{"formula": "monoclinic C₆H₄INO", "sg": "P2₁", "xc": "PET-MAD-S 1.6+D3(BJ) (machine-learned potential)", "volume [Å^3/atom]": 12.9}
{"formula": "CsCl-type cobalt aluminide", "xc": "hybrid DFT (HSE06)", "volume [Å^3/atom]": 11.1}
{"formula": "monoclinic Ti₄Si₃Ge", "sg": "P2/m", "case": "+3% uniaxial strain parallel to [100]", "xc": "WC", "volume [Å^3/atom]": 14.9}
{"formula": "SiS2", "sg": "P63/mmc", "xc": "rVV10", "volume [Å^3/atom]": 18.6, "observed": "SiS2 (I-42d): volume 21.34 Å³/atom (diffraction)"}